C6H11N3 (C2/c): theory against experiment

Volume: calculated: r²SCAN+rVV10 8.09 Å³/atom | expt.: 8.64 Å³/atom (193 K, diffraction)